Computed values

crystal & symmetry & functional & remark & magnetic moment per atom [μ_B/atom] & experimental value \\
\hline
β1-Cu3Al & - & r²SCAN & - & 0.00 & - \\
MgSO2 & P-1 & r2SCAN+rVV10 & - & 0.00 & - \\
MnTcF6 (manganese technetium fluoride) & P2/c & r²SCAN & - & 0.00 & - \\
GaGeCO6 & P21/c & r2SCAN+rVV10 & the magnetic order is undecided & 0.00 & - \\
LaMnCuGe2 & I-4m2 & r²SCAN & - & 0.80 & - \\
WMoO3 (tungsten molybdenum oxide) & R-3 & r2SCAN+U & - & 0.00 & - \\
LaAg3Sb2 (lanthanum silver antimonide) & P-6m2 & r2SCAN+rVV10 & - & 0.00 & - \\
intermetallic NbFeCoGa & F-43m & r²SCAN & - & 0.00 & - \\
Hf2O3Se & C2/m & r2SCAN+rVV10 & - & 0.00 & - \\
intermetallic FeNi3 & P63/mmc & r²SCAN & - & 1.31 & FeNi3 (Pm-3m): saturation moment per atom 1.183 μB (magnetic induction) \\
Ni2Sc2Te5 & C2/m & r2SCAN+rVV10 & the magnetic order is undecided & 0.02 & - \\
NiAlSi2P4 & I-42m & r²SCAN & - & 0.00 & - \\